Calculated properties

PET-OMAD-S (machine-learned potential) run on marcasite-type FeSe2 [Pnnm] finished: bulk modulus B_0 = 127 GPa [observed: bulk modulus = 121.6 GPa (marcasite-type orthorhombic, single crystal, 300 K, single-crystal X-ray microdiffraction in diamond anvil cell)]
DFT (PBEsol) run on TaHfC2 [P-3m1] finished: Debye temperature (elastic) = 517.4 K
DFT (PBEsol) run on zinc-blende cadmium telluride, +1% (001) biaxial strain finished: computed bandgap energy = 0.57 eV [observed: unstrained CdTe (F-43m): band gap = 1.56 eV (bulk)]
optB88-vdW run on Si3 Sn1 [Fmm2] finished: atomic volume = 25.2 Å3/atom
DFT (r2SCAN) run on B2 cobalt aluminide [Pm-3m], -0.5% (001) biaxial strain finished: atomic volume = 11.2 Å3/atom
DFT (PBEsol) run on Mo1 Nb1 Si1 [P3m1] finished: Debye temperature (elastic) = 328.3 K
DFT (PBEsol) run on Os [P63/mmc], +0.8% biaxial strain in the (0001) plane finished: (ρλ)_ab = 6.505 10⁻¹⁶ Ω m², (ρλ)_c = 4.335 10⁻¹⁶ Ω m², ΔE vs. the undeformed cell = 5.293 meV per atom, mean in-plane normal stress in the tension-positive convention = 7.030 GPa
DFT (PBEsol) run on CuRh [P-3m1], on the lattice of RuRh finished: (ρλ)_ab = 6.325 10⁻¹⁶ Ω m², (ρλ)_c = 8.556 10⁻¹⁶ Ω m²
DFT (r2SCAN) run on Al1 Ni1 Ru1 Ti1 [P4mm] finished: (ρλ)_ab = 12.33 10⁻¹⁶ Ω m², (ρλ)_c = 85.80 10⁻¹⁶ Ω m²
DFT (r2SCAN) run on NiAs-type palladium monotelluride finished: (ρλ)_ab = 13.19 10⁻¹⁶ Ω m², (ρλ)_c = 7.346 10⁻¹⁶ Ω m²
DFT (PBEsol) run on B1 zirconium nitride finished: electron mean free path at 300 K = 6.094 nm
GFN1-xTB (tight binding) run on hcp silver [P63/mmc], (0001) plane strained biaxially by +1%, remaining dimensions unchanged finished: ΔE vs. the undeformed cell = 2.711 meV per atom, mean in-plane normal stress in the tension-positive convention = 2.230 GPa